At the HSE12s level, SrFeCr2O8 (P-3m1) (-2% uniaxial strain along [11-20]) shows a calculated bandgap of 0.00 eV. According to DD-r2SCANH, C4Br4S3 (P-1) (3 GPa) has a calculated lowest direct bandgap of 2.999 eV. At the PBEsol level, Sc3CoAg2 intermetallic (P4/mmm) (biaxially strained by +0.75% in the (001) plane) shows a magnetic moment of 0.07 μ_B/atom. According to PBEsol+D3, Sr2ZnPBi (Cmc2_1) (4 GPa) has a calculated bandgap of 0.00 eV. At the r2SCAN level, PbRu2S6 (P-31m) shows a cell parameter a of 6.542 Å, a lattice parameter c of 4.572 Å, a crystal density of 5.896 g/cc, an average distance from each atom to its closest neighbor of 2.417 Å, a d_min(Ru–first shell) of 2.369 Å and a distance from ruthenium to the furthest atom in its first coordination sphere of 2.369 Å. According to HSE06, KMg4Bi3 intermetallic (P4/mmm) (remark: doubtful: it includes the strain energy of another functional's geometry) has a formation energy from the elements of -0.44 eV/atom. At the PBEsol level, Ti2NiSi2 (P4/mbm) (on the lattice of Ti2IrSi2) shows a calculated bandgap of 0.00 eV. According to rigid-ion Morse (force field), magnesium orthogermanate (Mg2GeO4) (I-42d) has an average volume per atom of 12.4 A^3/atom. Experiment gives Mg2GeO4 (Fd-3m) a volume of 10.01 Å³/atom (diffraction). At the SCAN level, Si2GeO6 (C222) shows an average electron effective mass of 0.53 m_0. According to r2SCAN, Ag2ZnBr2I2 (P1) has an average volume per atom of 32.9 A^3/atom. At the CHGNet 0.3.0 (machine-learned potential) level, calcium iron copper oxide (Ca2FeCuO4) (C2/m) (4.5 GPa) shows an average volume per atom of 12.5 A^3/atom. According to PET-OMat-S (machine-learned potential), ordered In0.8Ga0.2As0.6Sb0.4 (Imm2) (biaxially strained by +2.25% in the (010) plane) has an E_strained − E_unstrained of 7.047 meV/atom and an average in-plane stress (σ_xx + σ_yy)/2 (tensile > 0) of 1.892 GPa. According to PBEsol, cesium rubidium nickel iodide (CsRbNiI5) (Imm2) has a formation energy from the elements of -1.01 eV/atom. At the MN12-SX level, Al4ZrGeS10 (Amm2) shows a calculated bandgap of 1.24 eV. At the r2SCAN level, Ga4Sb3N (Pm-3m) shows a crystal density of 6.531 g/cc, an average distance from each atom to its closest neighbor of 2.755 Å, a cell parameter a of 5.511 Å and an avg. NN distance at the Sb site (6 neighbors) of 2.755 Å. According to PET-OMat-S+D3(BJ) (machine-learned potential), C18H16N2O4 (P-1) (1.5 GPa) has a softest optical mode frequency at q = 0 (negative if unstable) of 52.91 cm^-1. At the PET-OMat-S (machine-learned potential) level, Sr2CuNi3P4 (P-4m2) shows an average volume per atom of 15.8 A^3/atom. At the r2SCAN level, B6P2AsSb3 (P3m1) shows an average volume per atom of 15.2 A^3/atom. At the PBEsol level, YPd2Al3 intermetallic (P6/mmm) shows a formation energy from the elements of -0.87 eV/atom. At the PBEsol level, cobalt iron arsenide (CoFeAs) (F-43m) (remark: doubtful: the cell is unstable against strain in DFT) shows an isotropic aggregate V_P of 5.766 km s⁻¹, a speed of sound (shear waves, polycrystal) of 2.761 km s⁻¹ and an elastic Debye temperature θ_D of 395.4 K. According to PBEsol, Al2B2P3N (P3m1) has a compression modulus of 136 GPa. According to r2SCAN, K3Ba6SbAs2O3 (C2/m) has an average volume per atom of 29.4 A^3/atom. According to PBEsol, molybdenum iridium oxide (Mo2IrO6) (P-3m1) (7.5 GPa) (remark: not the ground state) has a magnetic moment of 0.41 μ_B/atom. At the MACE-MPA-0 (machine-learned potential) level, ordered Zr3Ga0.5Al0.5 (P-6m2) shows a softest optical mode frequency at q = 0 (negative if unstable) of 66.74 cm^-1.